Simulation summary

DFT-PBEsol run on La3Y3Bi3Te2Se (Cm) (remark: without LO-TO splitting) finished: highest Γ-point phonon frequency = 163 cm-1
DFT-r2SCAN run on Ta2N (P63/mmc) finished: V/N = 13.4 Å³/atom
DFT-PBEsol run on Na2SnSTe2 (P3m1, #156) finished: lowest Γ-point phonon frequency excluding acoustic modes (imaginary reported as negative) = 40.41 cm-1
DFT-r2SCAN run on PdCuMg2 (P4/mmm, #123) (remark: without LO-TO splitting) finished: highest Γ-point phonon frequency = 292 cm-1
rVV10 run on ordered InSe0.75S0.25 (R3m, #160), -1% biaxial strain parallel to (0001) (remark: without LO-TO splitting) finished: highest Γ-point phonon frequency = 252 cm-1
PET-OMAD-S (machine-learned potential) run on Sc3AuIn2Al3 (P-62m, #189) finished: lowest Γ-point phonon frequency excluding acoustic modes (imaginary reported as negative) = 79.25 cm-1
DFT-PBEsol run on D019 Mg3Y (P6_3/mmc, #194) finished: phonon contribution to the basal-plane electrical resistivity at 300 K = 34.90 micro-ohm cm, phonon resistivity ρ_ph parallel to c at T = 300 K = 37.54 micro-ohm cm, electron-phonon interaction constant lambda = 0.366, conduction-electron mean free path at 300 K = 4.936 nm
DFT-r2SCAN run on Cu2MgSiS4 (Pc) finished: V/N = 18.7 Å³/atom; vs experiment: Cu2MgSiS4 (Pmn21): volume = 18.83 Å³/atom (293 K, diffraction)
AM05 run on YSc3Zn4 (P4/mmm) finished: D(E) averaged from about 0.2 eV below to about 0.2 eV above E_F = 1.009 states/eV per atom
PET-OMAD-S (machine-learned potential) run on CaAuSi (Pmma) finished: V/N = 21.4 Å³/atom
BLYP+D3(BJ)+SOC run on KCdIrH6 (F-43m, #216) finished: V/N = 10.4 Å³/atom
HSE06+D3(BJ) run on AuBrCl (P2_1/m, #11) finished: theoretical bandgap = 0.00 eV
GFN1-xTB (tight binding) run on Ga4N3As (P3m1, #156), +3% biaxial strain parallel to (10-10) finished: V/N = 16.3 Å³/atom
BLYP run on CaLa2Cu (R-3m, #166) finished: D(E) averaged from about 0.2 eV below to about 0.2 eV above E_F = 1.452 states/eV per atom, mean magnitude of the group velocity on the Fermi surface = 2.016 10⁵ m/s
DFT-r2SCAN run on arsenopyrite-type rhodium diphosphide (P2_1/c, #14) finished: enthalpy of formation = -0.44 eV/atom
HSE06+BSE run on geikielite (MgTiO3) (R-3), -4.5% uniaxial strain along [0001] finished: electron–hole binding energy of the lowest direct excitonic state = 0.914 eV, photon energy of the first optically allowed exciton resonance = 4.372 eV, real part of the complex refractive index at 589 nm with excitonic effects = 2.262; vs experiment: unstrained MgTiO3 (geikielite (hexagonal), R-3): refractive index = 2.19 (mean index)
r2SCAN-L run on TiCu2Ga (Fm-3m, #225), at the lattice parameters of TiCu2Al finished: D(E) averaged from about 0.2 eV below to about 0.2 eV above E_F = 0.422 states/eV per atom, mean magnitude of the group velocity on the Fermi surface = 4.929 10⁵ m/s
PBEsol+D3(BJ) run on bismuth tellurochloride (BiTeCl) (P6_3mc, #186) finished: V/N = 30.0 Å³/atom
GAM run on CuC4N3 (Ima2, #46) (remark: doubtful) finished: m_e* = 2.25 m_0
r2SCAN+D4+SOC run on AgSbTe (C2/m, #12) finished: enthalpy of formation = -0.03 eV/atom
DFT-HSE06 run on TaTi2AlB (P4/mmm) (remark: without LO-TO splitting) finished: highest Γ-point phonon frequency = 756 cm-1
DFT-r2SCAN run on Cs4AuCuAs2 (C2/m, #12), pressure: 8 GPa finished: V/N = 28.1 Å³/atom
PET-OMat-S (machine-learned potential) run on CaYC4 (Cmmm, #65) finished: bulk modulus B_0 = 84 GPa
BLYP run on Mo2GaC (P-6m2) finished: D(E) averaged from about 0.2 eV below to about 0.2 eV above E_F = 0.603 states/eV per atom, mean magnitude of the group velocity on the Fermi surface = 3.563 10⁵ m/s
DFT (LDA) run on Cs2PbMnBr6 (P-3m1) finished: max. atomic spin moment m_s = 4.267 μ_B
DFT (LDA) run on BiSb3Se4Te2 (Pm, #6) finished: enthalpy of formation = -0.21 eV/atom
DFT-PBEsol run on Ba2AuO2Cl (R-3m) finished: V/N = 25.2 Å³/atom
evGW0@r2SCAN run on In2C3N6 (C2/m, #12) finished: theoretical bandgap = 2.62 eV
DFT-r2SCAN run on Sr2AuAs (R3m) finished: enthalpy of formation = -1.04 eV/atom
DFT-r2SCAN run on CaZrN2 (R-3m), +1% biaxial strain in the (0001) plane, other dimensions held finished: strain energy per atom = 3.713 meV/atom, mean biaxial stress (tension positive) = 4.519 GPa
mBEEF run on ordered Sn0.5Ge1.5C (Cm, #8) finished: D(E) averaged from about 0.2 eV below to about 0.2 eV above E_F = 0.288 states/eV per atom
DFT-r2SCAN run on Ba3La4O9 (R-3, #148) finished: V/N = 19.9 Å³/atom